Simulation summary

1. Ba5 Mg1 (space group Cmmm): hybrid DFT (HSE06) transverse wave speed c$_{T}$ in a polycrystalline solid 1.312 km/s, elastic Debye temperature θ$_{D}$ 112.2 K
2. In5AsSb4 (space group R-3m): PET-MAD-S 1.6 (machine-learned potential) arithmetic mean of the Voigt and Reuss shear moduli 25.93 GPa, polycrystalline Young's modulus (Hill) 66.83 GPa, c$_{11}$ 84.85 GPa, c$_{12}$ 31.58 GPa, c$_{13}$ 41.69 GPa, c$_{33}$ 74.42 GPa
3. urea (CH4N2O) (space group P-421m): r²SCAN+rVV10 volume 8.5 Å3/atom [measured: volume = 9.11 Å³/atom (293 K, diffraction)]
4. Mo3 Se3 Te5 V1 (space group P3m1): PBEsol+DMFT largest long-lived d-shell local moment in the paramagnetic state 0.746 μB, instantaneous d-shell moment (maximum over sites) 1.967 μB, quasiparticle mass enhancement 1.740
5. TiW8 (space group I4/mmm): DFT (PBEsol) DOS near E$_{F}$ (about ±0.2 eV) 0.355 states/eV per atom
6. cinnabar-type HgSe (space group P3221), +1.2% shear strain between [11-20] and [1-100]: optB88-vdW electron band mass 0.59 m0 [measured: unstrained HgSe (F-43m): electron mass = 0.03 m_e (density-of-states)]
7. Au1 Ga3 Sc2 (space group P3m1): DFT (LDA) DOS near E$_{F}$ (about ±0.2 eV) 0.284 states/eV per atom
8. w-InN, (0001) plane strained biaxially by +0.75%: PET-OMat-S (machine-learned potential) volume 16.2 Å3/atom [measured: unstrained InN (P63mc): volume = 15.39 Å³/atom (diffraction)]